Task: estimate the GFN1-xTB (tight binding) result for In2PAs (Pmn21, No. 31).
Answer: bulk modulus 60 GPa

Task: estimate the DFT (PBEsol) result for Al3Cu2 (0001) (P-3m1, No. 164) (20.0 Å thick layer).
Answer: specific surface energy 1.33 J/m^2

Task: estimate the DFT (PBEsol) result for a neutral missing Sb atom (v(Sb)) in a sheet of Sb2SeTe2 (supercell size: 35 atoms) (remark: doubtful).
Answer: electron work function 5.00 eV

Q: What does DFT-LDA give for anti-CdI2-type dititanium monoxide (P-3m1, No. 164) (remark: doubtful: it includes the strain energy of another functional's geometry)?
A: The formation energy per atom is -2.08 eV atom⁻¹.

Task: estimate the SevenNet-l3i5+D3(BJ) (machine-learned potential) result for ZnMg4O5 (100) (C2/m, No. 12) (17.2 Å thick layer).
Answer: specific surface energy 3.26 J/m^2

Task: estimate the r2SCAN meta-GGA result for a Be-for-P substitution (Be(P)) in a sheet of MnPTe3 (1-in-6 replacement) (remark: doubtful).
Answer: electron work function 4.79 eV

Q: What does SevenNet-0 (machine-learned potential) give for N substituting for C in tetragonal LaC2 (I4/mmm) (1 in 16)?
A: The substitution energy E_sub is -1.33 eV.

Task: estimate the DFT-LDA result for a 2D slab of TiPbCl6 (R3, No. 146) (1-layer-thick film).
Answer: cleaving energy 0.19 J/m^2

Task: estimate the GLLB-SC result for germanium(II) sulfide (11-20) (R3m, No. 160) (9.4 Å thick layer).
Answer: theoretical electronic band gap 1.18 eV
Measurements on bulk GeS (phase not stated) find a band gap of 1.65 eV (indirect, bulk).

Task: estimate the DFT (PBEsol) result for HgCd2F6 (100) (Immm, No. 71) (7.7 Å thick layer).
Answer: ionization energy 7.40 eV

Task: estimate the r2SCAN meta-GGA result for SnAl3 (I4/mmm, No. 139).
Answer: unit-cell parameter a 4.226 Å and c lattice constant 8.412 Å

Q: What does PBE+D3(BJ) give for Sn4As3 (10-11) (R-3m, No. 166) (10.6 Å thick layer)?
A: The DOS within ~0.2 eV of E_F is 0.392 states/eV per atom.

Q: What does PBE+D3(BJ) give for a Zn-for-Ga substitution (Zn(Ga)) (next to 1 Ga and 3 S) in GaInSSe (P3m1, No. 156) (1-in-8 replacement)?
A: The unit-cell parameter a is 3.828 Å, the c lattice constant is 15.87 Å, the average nearest-neighbor distance at the 4-coordinate dopant site is 2.409 Å and the relative variation of the volume per atom is -0.837 %.

Task: estimate the r2SCAN meta-GGA result for a neutral missing Fe atom (v(Fe)) in marcasite iron disulphide (Pnnm, No. 58) (24-atom simulation cell, Fe-rich chemical potentials).
Answer: formation energy E_f 2.93 eV

Q: What does DFT (PBEsol) give for the (110) surface of LuNiP (F-43m) (4.1 Å film)?
A: The specific surface energy is 1.50 J/m^2.

Q: What does DFT (PBE) give for Ni substituting for Zn in MgZnO2 (P3m1) (1 in 9)?
A: The unit-cell parameter a is 3.304 Å, the c lattice constant is 5.183 Å, the average nearest-neighbor distance at the 4-coordinate dopant site is 1.995 Å and the relative variation of the volume per atom is -0.238 %.

Q: What does DFT (PBEsol) give for Ta2ScYO8 (P2, No. 3)?
A: The bulk modulus is 133 GPa.

Q: What does r2SCAN meta-GGA give for GeZrO4 (100) (Cmmm, No. 65) (13.1 Å thick layer)?
A: The ionization energy is 8.09 eV.

Task: estimate the r2SCAN meta-GGA result for a neutral Se-on-S antisite in Hf3ZrSi4Se2S2 (Cm) (48-atom cell, from the pure elements).
Answer: formation energy E_f 0.49 eV

Task: estimate the SevenNet-0 (machine-learned potential) result for the (11-20) surface of CoCu (R-3m) (5.0 Å film).
Answer: specific surface energy 2.03 J/m^2

Q: What does PW91 give for Zn2SSe (11-20) (R3m, No. 160) (7.8 Å thick layer) (remark: doubtful: it includes the strain energy of another functional's geometry)?
A: The specific surface energy is 0.34 J/m^2.

Q: What does PET-OMat-S (machine-learned potential) give for HfScSi (10-10) (P63/mmc, No. 194) (8.1 Å thick layer)?
A: The specific surface energy is 1.50 J/m^2.

Q: What does MACE-MPA-0 (machine-learned potential) give for O substituting for N (site 3 of 4) in Ge3N4 (P31c) (1 in 16)?
A: The substitution energy E_sub is -1.83 eV.

Q: What does r2SCAN+rVV10 give for a 2D slab of 3R-molybdenum(IV) sulfide (R3m, No. 160) (2L) (remark: doubtful)?
A: The ionization energy is 5.63 eV.
When MoS2 (2H monolayer, P63/mmc) is measured, the ionisation energy is 6.02 eV (monolayer, UPS).

Task: estimate the DFT (PBE) result for a (11-20)-oriented surface of silver subfluoride (Ag2F) (7.6 Å thick layer).
Answer: average nearest-neighbor distance 2.458 Å, film thickness (nucleus to nucleus) 6.231 Å and minimum distance between any two atoms 2.443 Å

Q: What does HSE03 give for a 2D slab of PbGeBr2I2 (P2/m, No. 10) (3L)?
A: The ionization energy is 6.77 eV.

Q: What does DFT (PBEsol) give for ZnPtZr4 (100) (C2/m, No. 12) (16.3 Å thick layer)?
A: The DOS within ~0.2 eV of E_F is 1.113 states/eV per atom.

Task: estimate the DFT (PBEsol) result for CuPt-ordered Ga2AsSb (11-20) (R3m, No. 160) (6.3 Å thick layer).
Answer: electron work function 4.79 eV

Task: estimate the DFT (PBEsol) result for a Hg-for-Tl substitution (Hg(Tl)) in thallium fluorosilicate (Fm-3m, No. 225) (1-in-8 replacement).
Answer: theoretical maximum bandgap in the neighbourhood of the Fermi energy 3.150 eV and theoretical electronic gap between occupied and empty levels 0.379 eV

Q: What does HSE06@PBE give for the (11-20) surface of SbPbAsO6 (P312) (10.4 Å film)?
A: The ionization energy is 8.15 eV.

Task: estimate the DFT (PBEsol) result for a slab cut parallel to the (001) plane of scandium monoselenide (t ≈ 8 Å, outermost Sc atoms replaced with In).
Answer: average nearest-neighbor distance 2.731 Å, thickness excluding van der Waals radii 7.204 Å and distance from a substituted site to the nearest host atom in the film 2.856 Å

Q: What does DFT (PBE) give for Nb6AsP5 (010) (Imm2, No. 44) (5.0 Å thick layer)?
A: The theoretical electronic band gap is 0.00 eV.